First-principles data

Within MN12-SX, BCCs [P-6m2] is found to have a calculated bandgap of 0.00 eV.

ordered K<sub>0.5</sub>Rb<sub>1.5</sub>PtH<sub>2</sub> [P-4m2] (-2.4% uniaxial strain parallel to [100]) was studied in WC, where its calculated bandgap equals 1.77 eV.

cuprite Cu<sub>2</sub>O (+3% biaxial strain parallel to (110)) was studied in HSE06, where its calculated bandgap equals 1.89 eV. In experiments on unstrained Cu2O (Pn-3m), the band gap is 2.2 eV (0 K).

HfS [I4<sub>1</sub>md] (-3% biaxial strain parallel to (001)) was studied in AM05, where its calculated bandgap equals 0.00 eV.

Within HISS, Sr3Bi2Se4Te2 [R-3m] (on the lattice of Sr3Bi2S4Te2) is found to have a calculated bandgap of 1.34 eV.

Within WC, ordered Mg<sub>0.5</sub>Cd<sub>0.5</sub>Se [P-4m2] (-3.6% biaxial strain parallel to (001)) is found to have a calculated bandgap of 1.36 eV.

Within WC, SiTa [I4<sub>1</sub>/amd] (at the lattice parameters of TaAl) is found to have a calculated bandgap of 0.00 eV.

ordered MgScMo<sub>0.5</sub>W<sub>0.5</sub>O<sub>4</sub> [C2/m] was studied in HSE06 (remark: not the ground state; doubtful: the cells may be in different spin or electronic states, so their differences needn't come from the stated change), where its calculated bandgap equals 1.86 eV.

Within MS-PBEl, C<sub>4</sub>NbSi<sub>3</sub> [P3m1] is found to have a calculated bandgap of 0.00 eV.

C<sub>2</sub>N<sub>2</sub>NbTi<sub>3</sub> [P4mm] (at the lattice parameters of Ti<sub>3</sub>VC<sub>2</sub>N<sub>2</sub>) was studied in HSE06, where its calculated bandgap equals 0.00 eV.

Al<sub>3</sub>InO<sub>8</sub>Sn [Cm] was studied in r2SCAN0, where its calculated bandgap equals 5.89 eV.

Within HSE06, O<sub>4</sub>TeZn [P2/c] (+3.6% biaxial strain parallel to (010)) (remark: doubtful: two programs disagree under PBEsol) is found to have a calculated bandgap of 2.62 eV.

Ca<sub>4</sub>PbTe<sub>5</sub> [I4/mmm] (+5.4% shear, axes [100] and [001]) was studied in HSE06, where its calculated bandgap equals 1.69 eV.

Within HSE06, AsBaH [P2<sub>1</sub>/m] is found to have a calculated bandgap of 1.18 eV.

HfTi3 [Cmcm] was studied in PBEsol+DMFT, where its calculated bandgap equals 0.00 eV.

CaLuS<sub>2</sub> [P4/mmm] (at the lattice parameters of CaLaS<sub>2</sub>) was studied in HSE06, where its calculated bandgap equals 0.00 eV.

Within HSEsol, NaAuTe [F-43m] is found to have a calculated bandgap of 0.00 eV.

Within HSE06, Al<sub>5</sub>N<sub>6</sub>Sc [P3m1] (+1.5% biaxial strain parallel to (0001)) is found to have a calculated bandgap of 4.22 eV.

TiRu2 [Fd-3m] was studied in MS1, where its calculated bandgap equals 0.00 eV.

F<sub>2</sub>H<sub>4</sub>N<sub>2</sub>Sn [C2/m] was studied in HSE06+D3(BJ), where its calculated bandgap equals 4.82 eV.

Within PBEsol, CsF<sub>6</sub>RbTe [P3] (-1% biaxial strain parallel to (0001)) is found to have a calculated bandgap of 4.45 eV.

Within HSE06, MgBeSn2P4 [I-4] is found to have a calculated bandgap of 1.89 eV.

Within r2SCAN+SOC, AlBV [Cmcm] is found to have a calculated bandgap of 0.00 eV.

Au<sub>3</sub>MgMnSn [R3m] was studied in PBEsol+DMFT (remark: not the ground state), where its calculated bandgap equals 0.00 eV.

ordered Sc<sub>0.5</sub>Al<sub>0.5</sub>N [R-3m] (at p = 4 GPa) was studied in HSE06, where its calculated bandgap equals 1.83 eV.

Ag<sub>2</sub>CdGeS<sub>2</sub>Se<sub>2</sub> [Fmm2] was studied in PBEsol+D3(BJ) (remark: doubtful: the gap is so narrow that the bands may be crossed or inverted), where its calculated bandgap equals 0.12 eV.

Within r2SCAN, GaLuO<sub>3</sub> [Imma] (at the lattice parameters of LuAlO<sub>3</sub>) is found to have a calculated bandgap of 5.09 eV.

AsOYZn [R-3m] was studied in r2SCAN, where its calculated bandgap equals 1.12 eV. In the lab, AsOYZn (P4/nmm) shows a band gap of 1.9 eV (optical).

Within HISS+SOC, Mg2Hg2ZnS5 [R3m] is found to have a calculated bandgap of 1.93 eV.

Within AM05, AlPt<sub>2</sub>Sc<sub>3</sub> [Immm] is found to have a calculated bandgap of 0.00 eV.

rock-salt CHf (+1% biaxial strain parallel to (111)) was studied in GW (G₀W₀@PBE), where its calculated bandgap equals 0.00 eV.

Within SCAN, GaNi<sub>4</sub>Sc [F-43m] is found to have a calculated bandgap of 0.00 eV.